{"compound": "cubic Ca4Fe", "space_group": "Pm-3m", "method": "HSE06", "volume [Å³ per atom]": 38.0}
{"compound": "KVOBr3Cl", "space_group": "P1", "method": "rVV10", "remark": "doubtful", "hole mass (harmonic mean over directions) [m_e]": 2.098}
{"compound": "tetragonal RuPdNi2Si2", "space_group": "P4mm", "method": "HSE06", "formation energy [eV per atom]": -0.64}
{"compound": "Mg3BN3", "space_group": "P63/mmc", "system": "+3% uniaxial strain along [1-100]", "method": "PBEsol", "lowest optical phonon at the zone centre (negative if imaginary) [cm⁻¹]": 46.07}
{"compound": "tetragonal MgTl2Se4", "space_group": "P-42m", "method": "r2SCAN-L", "volume [Å³ per atom]": 29.9}
{"compound": "rhombohedral KSr2O6I", "space_group": "R-3", "system": "+1.5% biaxial strain in (11-20), no Poisson relaxation", "method": "r2SCAN", "static dielectric constant": 10.0}
{"compound": "orthorhombic TaMo2", "space_group": "Cmcm", "method": "AM05", "density of states within about 0.2 eV of the Fermi level [states/eV per atom]": 0.519}
{"compound": "rhombohedral La2MnNiO6", "space_group": "R-3", "measured": "La2MnNiO6 (double perovskite): ordered moment = 3 μB (ceramic, for Mn, neutron diffraction)", "method": "mBEEF", "largest spin moment on one atom [μB]": 2.938}
{"compound": "Zn2GeTe4", "space_group": "I-42m", "method": "WC", "formation energy [eV per atom]": -0.21}
{"compound": "tetragonal CsRbCaH4", "space_group": "I4mm", "system": "[100]–[001] shear strain: +4.5%", "method": "r2SCAN+D4", "energy relative to the unstrained cell [meV/atom]": 1.076, "shear stress [GPa]": 0.348}
{"compound": "Cd2Zn3S3Se2", "space_group": "R3m", "method": "PBEsol", "hole mass (harmonic mean over directions) [m_e]": 0.288, "shear modulus (Hill average) [GPa]": 23.67, "Young's modulus (Hill average) [GPa]": 63.15, "elastic constant C11 [GPa]": 92.79, "elastic constant C12 [GPa]": 46.75}
{"compound": "rhombohedral MgHgZn2S4", "space_group": "R3m", "system": "(0001)-plane biaxial strain: -1.2%", "method": "HSE06", "volume [Å³ per atom]": 21.7}
{"compound": "Mg3ZnTe4", "space_group": "P-43m", "system": "+4.5% biaxial strain in the (111) plane, other dimensions held", "method": "r2SCAN", "static dielectric constant": 9.1}
{"compound": "MAX-phase Zr2GaC", "method": "optB88-vdW", "volume [Å³ per atom]": 17.2}
{"compound": "rhombohedral Pb2GeSn", "space_group": "R-3m", "method": "PET-MAD-S 1.6 (machine-learned potential)", "elastic constant C44 [GPa]": 13.26, "Poisson's ratio (Hill average)": 0.334, "longitudinal speed of sound in a polycrystal [km/s]": 2.941, "transverse speed of sound in a polycrystal [km/s]": 1.469, "elastic Debye temperature [K]": 149.6}
{"compound": "rhombohedral TiTaW2Mo4", "space_group": "R-3m", "method": "PET-MAD-S 1.6 (machine-learned potential)", "bulk modulus [GPa]": 192}
{"compound": "hexagonal YPdAs", "space_group": "P63mc", "method": "PBEsol", "elastic constant C33 [GPa]": 130.2, "elastic constant C44 [GPa]": 49.58, "Poisson's ratio (Hill average)": 0.315, "longitudinal speed of sound in a polycrystal [km/s]": 4.753, "transverse speed of sound in a polycrystal [km/s]": 2.469, "elastic Debye temperature [K]": 306.7}
{"compound": "monoclinic Bi4Te4SeS", "space_group": "P2/m", "system": "lattice parameters set to Sn4Te4SeS values", "method": "r2SCAN+rVV10", "remark": "without LO-TO splitting", "highest zone-center phonon [cm⁻¹]": 195}
{"compound": "cubic CuAgZnIn", "space_group": "F-43m", "method": "HSE06", "lowest optical phonon at the zone centre (negative if imaginary) [cm⁻¹]": 93.81}
{"compound": "Ca2CdTe3", "space_group": "P-3m1", "method": "r2SCAN", "density [g/cm³]": 5.123, "mean distance to the nearest neighbour [Å]": 3.122, "lattice constant a [Å]": 4.451, "lattice constant c [Å]": 10.87, "mean distance from the Cd site to its 6 nearest neighbours [Å]": 3.072}
{"compound": "MgO", "space_group": "P3m1", "measured": "MgO (rocksalt, Fm-3m): highest zone-centre phonon = 396.5 cm⁻¹ (single crystal, 295 K, infrared reflectance)", "method": "rigid-ion Morse (force field)", "remark": "without LO-TO splitting", "highest zone-center phonon [cm⁻¹]": 698}
{"compound": "hexagonal LaPd2Ag3", "space_group": "P6/mmm", "method": "r2SCAN", "resistivity times mean free path, ρλ (along c) [10⁻¹⁶ Ω m²]": 16.62}
{"compound": "triclinic Mo4Ag", "space_group": "P-1", "method": "HSE06", "computed band gap [eV]": 0.00}
{"compound": "tetragonal Li7O2I3", "space_group": "I4/mmm", "method": "PBEsol", "static dielectric constant": 11.2}
{"compound": "HgZn3S4", "space_group": "Cm", "system": "at 1 GPa", "method": "HSE06", "computed smallest direct gap [eV]": 2.284}
{"compound": "tetragonal BaTeSe2", "space_group": "P4mm", "system": "(001)-plane biaxial strain: +1%", "method": "HSE03", "remark": "doubtful: the k-mesh, or the interpolation on it, may be too coarse", "density of states within about 0.2 eV of the Fermi level [states/eV per atom]": 0.193}
{"compound": "rhombohedral Ca2Rh3Cd", "space_group": "R-3m", "method": "PET-OMat-S (machine-learned potential)", "lowest optical phonon at the zone centre (negative if imaginary) [cm⁻¹]": 63.88}
{"compound": "trigonal ZrTaSnS6", "space_group": "P3m1", "system": "under an applied pressure of 3 GPa", "method": "HISS", "density of states within about 0.2 eV of the Fermi level [states/eV per atom]": 0.219}
{"compound": "tetragonal SnC", "space_group": "P42/mnm", "system": "+1% uniaxial deformation along [001], cell otherwise fixed", "method": "r2SCANh", "computed band gap [eV]": 1.70}
{"compound": "cubic ZnTe", "space_group": "F-43m", "system": "+2.4% axial strain in the [001] direction", "measured": "unstrained ZnTe (F-43m): volume = 28.22 Å³/atom (diffraction)", "method": "PET-OMat-S (machine-learned potential)", "volume [Å³ per atom]": 29.7}
{"compound": "CsNa2Sb", "space_group": "Fm-3m", "method": "AM05", "volume [Å³ per atom]": 32.5}
{"compound": "chalcopyrite MgGeP2", "system": "(100)-plane biaxial strain: +2%", "method": "HSE06", "lowest optical phonon at the zone centre (negative if imaginary) [cm⁻¹]": 115.6}